LiSnF3 in R3m / r²SCAN / E_f: -2.70 eV/atom
EuMo2Ge2N in P4/mmm / r²SCAN / E_f: -0.55 eV/atom
Cu₇AgF₁₂ in No. 204 / r²SCAN / E_f: -1.57 eV/atom
PuPbO₄ in No. 57 / r2SCAN+U / E_f: -2.23 eV/atom
GaVZr in No. 62 / r²SCAN / E_f: -0.46 eV/atom
Al₂ZnAu₂CuSc₂ in No. 115 / r²SCAN / E_f: -0.59 eV/atom
Y2InAl2 in P4/mbm / r²SCAN / E_f: -0.56 eV/atom
YRu4Ge6 in I-42m / r²SCAN / E_f: -0.43 eV/atom
Ag₄Ca₂F₉ in No. 15 / r²SCAN / E_f: -2.37 eV/atom
AlZn₆Pd₂ in No. 12 / r²SCAN / E_f: -0.28 eV/atom
CuBrCl in No. 8 / r2SCAN+rVV10 / E_f: -0.61 eV/atom
Cd₃Cs₄F₁₀ in No. 139 / r²SCAN / E_f: -2.75 eV/atom
TiMn₃Ca₄O₁₀ in No. 1 / r2SCAN+U / E_f: -2.78 eV/atom
RuMoV₁₄ in No. 123 / r²SCAN / E_f: -0.11 eV/atom
WF₅ in No. 15 / r2SCAN+U+rVV10 / E_f: -2.67 eV/atom [observed: WF5 (C2/m): formation enthalpy -1457 kJ/mol (alkaline hydrolysis calorimetry)]
CaO₂Cl₂ in No. 12 / r2SCAN+rVV10 / E_f: -1.69 eV/atom [observed: CaO2Cl2 (phase not stated): formation enthalpy -178.6 kcal/mol (298 K)]
AlZn₂CuIr₂Zr₃ in No. 38 / r²SCAN / E_f: -0.70 eV/atom
Sn₂Zn₂Sr₃ in No. 71 / r²SCAN / E_f: -0.60 eV/atom
Pd2ZrSe3 in P21/m / r2SCAN+rVV10 / E_f: -0.78 eV/atom
ScY₂S₃ in No. 164 / r²SCAN / E_f: -2.20 eV/atom
Ti6RhP2 in P-62m / r²SCAN / E_f: -0.90 eV/atom
Pu₂Li₃Cl₈ in No. 2 / r²SCAN / E_f: -2.23 eV/atom
ReGd₂O₅ in No. 85 / r²SCAN / E_f: -3.02 eV/atom
ZnPdBa in No. 194 / r²SCAN / E_f: -0.55 eV/atom
OsZrP in No. 189 / r²SCAN / E_f: -1.01 eV/atom
CuAg₂Na₂Cl₆ in No. 12 / r²SCAN / E_f: -1.17 eV/atom
InAg₄Cu in No. 123 / r²SCAN / E_f: 0.04 eV/atom
BiIrSb in No. 14 / r²SCAN / E_f: -0.19 eV/atom
ZrULiS₄ in No. 74 / r²SCAN / E_f: -1.80 eV/atom
BaSrInNbO6 in F-43m / r²SCAN / E_f: -2.88 eV/atom
MgSiF₆ in No. 163 / r²SCAN / E_f: -3.59 eV/atom
In₄Pt in No. 139 / r²SCAN / E_f: -0.33 eV/atom